With PET-MAD-S 1.6 (machine-learned potential), we obtain for monoclinic ordered WSe$_{0.25}$Te$_{1.75}$ (space group Pm) (remark: doubtful: it includes the strain energy of another functional's geometry) a heat of formation of -0.1 eV per atom.
Calculations on tetragonal ordered Al$_{0.5}$Ga$_{0.5}$As (space group P4/mmm) with PET-OMat-S (machine-learned potential) yield a heat of formation of -0.1 eV per atom.
With DFT-PBE, we obtain for trigonal Ga$_5$AlAs$_6$ (space group P31m) a heat of formation of -0.4 eV per atom.
With PBE+D3, we obtain for monoclinic ordered Sn$_{0.25}$Si$_{0.75}$O$_2$ (space group P2) (remark: doubtful: it includes the strain energy of another functional's geometry) a heat of formation of -2.3 eV per atom.
With SevenNet-0 (machine-learned potential), we obtain for cubic TiHfSr$_2$O$_6$ (space group Fm$\bar{3}$m) a heat of formation of -3.3 eV per atom.
Calculations on triclinic TaNa$_4$Sb$_3$O$_{12}$ (space group P$\bar{1}$) with DFT-PBE yield a heat of formation of -1.8 eV per atom.
With MS2, we obtain for WMoIrCo₄Cu (space group Pm, monoclinic) (remark: doubtful: it includes the strain energy of another functional's geometry) a heat of formation of 0.0 eV per atom.
Calculations on orthorhombic Cu$_2$CaO$_3$ (space group Pmmn) with optB88-vdW yield a heat of formation of -1.6 eV per atom.
With DFT (LDA), we obtain for a sheet of TiS2 (space group P-3m1) (1 layer) (remark: doubtful: it includes the strain energy of another functional's geometry) a heat of formation of -1.4 eV per atom.
With DFT-PBE, we obtain for hexagonal ordered Pd$_2$Ge$_{0.5}$Si$_{0.5}$ (space group P$\bar{6}$) a heat of formation of -0.6 eV per atom.
With DFT (LDA), we obtain for Li3GaAl2O6 (space group C2/m) (remark: doubtful: it includes the strain energy of another functional's geometry) a heat of formation of -2.9 eV per atom.
With r2SCAN+rVV10, we obtain for orthorhombic ordered W$_{0.5}$Mo$_{0.5}$O$_3$ (space group Amm2) (remark: doubtful: it includes the strain energy of another functional's geometry) a heat of formation of -2.2 eV per atom.
Calculations on monoclinic ordered NbW$_{0.5}$Mo$_{0.5}$ (space group P2/m) with PET-OMat-S (machine-learned potential) yield a heat of formation of 0.0 eV per atom.
Calculations on monoclinic PtSnSe$_4$ (space group C2/m) with DFT-PBEsol (remark: doubtful: it includes the strain energy of another functional's geometry) yield a heat of formation of -0.4 eV per atom.
In experiments on Si3N4 (P31c), the formation enthalpy is -828.7 kJ/mol (powder, 298.15 K, fluorine combustion calorimetry). Calculations on alpha-Si$_3$N$_4$ with DFT-PBE (remark: doubtful: it includes the strain energy of another functional's geometry) yield a heat of formation of -1.2 eV per atom.
Calculations on orthorhombic SnPbSTe (space group Pmmn) with DFT (LDA) (remark: doubtful: it includes the strain energy of another functional's geometry) yield a heat of formation of -0.4 eV per atom.
With PET-MAD-S 1.6 (machine-learned potential), we obtain for Li4BaP2 (space group I41/amd) a heat of formation of -0.8 eV per atom.
Experimentally, ZrS2 (α, P-3m1) has a formation enthalpy of -577.39 kJ/mol, or -1.9948 eV/atom (298 K). Calculations on orthorhombic ZrS$_2$ (space group Pca2$_1$) with optB88-vdW (remark: doubtful: it includes the strain energy of another functional's geometry) yield a heat of formation of -1.7 eV per atom.
With PBE+D3(BJ), we obtain for a sheet of monoclinic NbTaS$_2$Se$_2$ (space group Cm) (1 layer) a heat of formation of -0.9 eV per atom.
Calculations on monoclinic ScAlO$_3$ (space group C2/m) with DFT-PBE yield a heat of formation of -3.2 eV per atom.
With PET-OMAD-S+D3(BJ) (machine-learned potential), we obtain for a sheet of WMoS2Te2 (space group Cm) (1 layer) a heat of formation of -0.4 eV per atom.
Calculations on trigonal ordered CdSe$_{0.5}$Te$_{0.5}$ (space group P3m1) with MS2 (remark: doubtful: it includes the strain energy of another functional's geometry) yield a heat of formation of -0.5 eV per atom.
With MACE-MPA-0 (machine-learned potential), we obtain for cubic AuAg$_3$Al$_{12}$ (space group Im$\bar{3}$m) a heat of formation of 0.0 eV per atom.
With DFT (LDA), we obtain for TiNiSi2 (space group Pmmn) (remark: doubtful: it includes the strain energy of another functional's geometry) a heat of formation of -0.6 eV per atom.